- Hf1 Se3 Te3 Zr2 [Cm]: BEEF-vdW energy of formation -1.1 eV/atom
- K2HgSnSe4 [I-42m], -1.5% biaxial strain in the (001) plane: PET-MAD-S 1.6 (machine-learned potential) volume 28 Å³/atom; vs measured: unstrained K2HgSnSe4 (I-42m): volume 28.27 Å³/atom (diffraction)
- Rh2 Zr1 [P6₃/mmc]: GGA-PBEsol bulk modulus 210 GPa
- Ni3 Ti5 [P4/mmm]: r²SCAN density of states within about 0.2 eV of the Fermi level 0.964 states/eV per atom, shear modulus (Hill average) 50.16 GPa, Young's modulus (Hill average) 135.6 GPa, elastic constant C11 230.6 GPa, elastic constant C12 105.1 GPa, elastic constant C13 135.1 GPa
- Al1 Co2 Ta1 [Fm3̄m]: BLYP density of states within about 0.2 eV of the Fermi level 0.319 states/eV per atom, mean Fermi velocity 3.531 10⁵ m/s, spin polarisation near the Fermi level 59.12 %, largest spin moment on one atom 1.014 μB; vs measured: ordered moment 0.75 μB (for Co)
- Cd2HgSeTe2 [Imm2]: r2SCAN-L hole mass (harmonic mean over directions) 0.120 m_e
- tungsten(V) fluoride (WF₅) [C2/c]: r²SCAN density of states within about 0.4 eV of the Fermi level 0.547 states/eV per atom
- Ag1 La1 Pt4 [P6̄m2]: r²SCAN volume 19 Å³/atom
- Cu1 Ga1 Hg2 Se4 [I4̄], +1.5% shear, axes [110] and [001]: GAM calculated band gap 0.0 eV
- Ba1 Ca1 Y4 [P4/mmm]: GGA-PBEsol energy of formation 0.1 eV/atom
- Al3PSb2 [P3m1]: PET-OMat-S (machine-learned potential) energy of formation -0.2 eV/atom
- calcium dioxide (CaO₂) [Cmcm]: TM volume 14 Å³/atom